{"compound": "NaBaBiWO6", "space_group": "F-43m", "method": "vdW-DF2", "E_form [eV per atom]": -2.4}
{"compound": "orthorhombic Cs3 Fr1 H4 Pt2", "space_group": "Amm2, #38", "method": "r2SCAN", "average electron effective mass [m0]": 0.65}
{"compound": "W2TiC2Si", "space_group": "Amm2", "method": "rev-vdW-DF2", "N(E) within ~0.2 eV of E_F [states/eV per atom]": 0.696}
{"compound": "hexagonal Ga2 Zr1", "space_group": "P6/mmm, #191", "method": "r2SCAN", "mean atomic volume [A^3/atom]": 18, "lab value": "Ga2 Zr1 (Cmmm): volume = 17.69 Å³/atom (diffraction)"}
{"compound": "cubic F6 Sn1 Zr1", "space_group": "Fm-3m, #225", "method": "HSE06", "computed E_g (direct) [eV]": 5.672}
{"compound": "hexagonal C2 S1 Se1 V4", "space_group": "P-6m2, #187", "method": "vdW-DF2", "E_form [eV per atom]": -0.6}
{"compound": "trigonal Ge1 I6 Tl1 Y1", "space_group": "P312, #149", "method": "HSE06", "computed band gap [eV]": 3.4}
{"compound": "tetragonal Cl5 Cs2 I1 Si1", "space_group": "I4mm, #107", "method": "PET-MAD-S 1.6+D3(BJ) (machine-learned potential)", "G_Hill [GPa]": 7.74, "Young's modulus (Voigt–Reuss–Hill average) [GPa]": 19.39, "C11 [GPa]": 26.81, "C12 [GPa]": 6.43, "C13 [GPa]": 9.61, "C33 [GPa]": 15.56}
{"compound": "orthorhombic Al1 N3 W1", "space_group": "Ama2, #40", "method": "HSE06", "computed E_g (direct) [eV]": 2.961}
{"compound": "tetragonal Ag1 Cu1 Ge1 S4 Zn1", "space_group": "I-4, #82", "method": "MS-B86bl", "E_mix (ref. Cu₂ZnGeS₄ and Ag₂ZnGeS₄, both I-42m) [meV/atom]": 10.18}
{"compound": "rhombohedral As1 Ga1 In4 Sb4", "space_group": "R3m, #160", "method": "PBEsol", "bulk modulus K [GPa]": 46}
{"compound": "orthorhombic B4 Pt1 V3", "space_group": "Pmmm, #47", "method": "RPA@r2SCAN", "E_form [eV per atom]": -0.7}
{"compound": "Cs2HfF6", "space_group": "P-3m1", "method": "r2SCAN+D3(BJ)-ATM", "mean atomic volume [A^3/atom]": 19, "lab value": "volume = 19.65 Å³/atom (diffraction)"}
{"compound": "tetragonal Ga1 Hg1 S2", "space_group": "I4/mcm, #140", "system": "constrained to the InGaS₂ lattice", "method": "PET-OMAD-S (machine-learned potential)", "lowest Γ-point phonon frequency excluding acoustic modes (imaginary reported as negative) [cm-1]": -126.3}
{"compound": "LiSnAs", "space_group": "P3m1", "system": "on the lattice of LiSnP", "method": "rev-vdW-DF2", "computed band gap [eV]": 0.0}
{"compound": "RbTaF6", "space_group": "Fm-3m", "system": "-1% uniaxial strain along [001]", "method": "r2SCAN+D3(BJ)-ATM", "mean atomic volume [A^3/atom]": 26}